According to hybrid DFT (HSE06), rhombohedral ScInGa₂O₆ [No. 146] (uniaxially strained by -3.6% along [1-100]) has a theoretical band gap E_g of 4.54 eV.

At the HSE06@PBE level, rhombohedral KLiTa₂O₆ [No. 146] (uniaxially strained by +1% along [0001]) shows a theoretical band gap E_g of 4.66 eV.

According to r²SCAN+D3(BJ), P [Cmce] (+2.4% biaxial strain in the (010) plane) has a theoretical band gap E_g of 0.26 eV. When unstrained P (orthorhombic layered black phosphorus, Cmce) is measured, the band gap is 0.3 eV (electrical measurements).

According to HSE06@PBE, SnGe2SiO8 [Cmmm] (-1.5% uniaxial strain along [100]) has a theoretical band gap E_g of 3.76 eV.

At the PBE+D3(BJ) level, CuGaSe2 [P63/mmc] (+3% biaxial strain in the (0001) plane, other dimensions held) shows a theoretical band gap E_g of 0.00 eV. Experimentally, unstrained CuGaSe2 (I-42d) has a band gap of 1.68 eV (bulk).

At the vdW-DF level, a sheet of MnBi2Te4 shows a theoretical band gap E_g of 0.75 eV.

At the DFT (PBEsol) level, orthorhombic Ba₂TiSnO₆ [No. 38] (uniaxially strained by +1.6% along [001]) shows a theoretical band gap E_g of 2.10 eV.

According to DFT (r2SCAN), monoclinic LiAgSiO₃ [No. 6] (in the LiAgCO₃ lattice) has a theoretical band gap E_g of 0.32 eV.

According to DFT (PBE), orthorhombic Pt₃NiSi₄ [No. 26] (-0.75% isotropic strain within the (001) plane) has a theoretical band gap E_g of 0.00 eV.

According to revPBE+D3(BJ), rhombohedral PbZnSSe [No. 160] has a theoretical band gap E_g of 0.00 eV.

At the DFT (PBE) level, hexagonal WSeTe [No. 187] shows a theoretical band gap E_g of 0.70 eV.

At the optB88-vdW level, hexagonal WSSe [No. 186] (in the ReSSe lattice) shows a theoretical band gap E_g of 0.93 eV. Measurements on WSSe (P3m1) find an optical gap of 1.9 eV (film, 1 layer, 0 K, photoluminescence).